Calculated properties

PBEsol run on LiAg₃I₄ in I4̄2m, +2% equibiaxial strain in (001) finished: average volume per atom = 33.3 Å³/atom
HISS run on C₂GeSi₅ in Pmm2 finished: average volume per atom = 14.9 Å³/atom
WC run on CdZnS2 in P3m1 finished: average volume per atom = 21.9 Å³/atom
PBEsol run on EuLa₂O₄I in P4/mmm finished: average volume per atom = 19.6 Å³/atom
HSE06 run on SrAg₂S₂ in P3̄m1 finished: average volume per atom = 22.4 Å³/atom
HSE06 run on K2NiF4-type barium orthostannate finished: average volume per atom = 16.3 Å³/atom; vs experimental value: volume = 16.17 Å³/atom (diffraction)
PBEsol run on Pb₅Se₄Te in R3̄m, at 4 GPa finished: average volume per atom = 27.4 Å³/atom
r²SCAN run on Co3Pt3Ni2 in Fmmm finished: average volume per atom = 12.8 Å³/atom
HSE12s+SOC run on antiperovskite copper palladium nitride finished: average volume per atom = 11.5 Å³/atom
PET-MAD-S 1.6 (machine-learned potential) run on Ba₄N₂HI in R3̄m finished: average volume per atom = 27.8 Å³/atom
mBEEF run on Sr₄BaS₅ in I4/mmm finished: average volume per atom = 29.2 Å³/atom
r²SCAN run on tribarium diantimonide in P3̄m1 finished: average volume per atom = 44.9 Å³/atom
PBEsol run on AlScIrPt in F-43m finished: average volume per atom = 15.3 Å³/atom
r²SCAN run on Mg3BN3 in P4/mmm, -1% biaxial strain in the (001) plane finished: average volume per atom = 10.4 Å³/atom; vs experimental value: unstrained Mg3BN3 (P63/mmc): volume = 12.46 Å³/atom (diffraction)
PET-OMat-S (machine-learned potential) run on Al₃P₂As in I4̄m2, -0.5% equibiaxial strain in (110) finished: average volume per atom = 21.6 Å³/atom
rVV10 run on HfRuI6 in P-31m finished: average volume per atom = 35.7 Å³/atom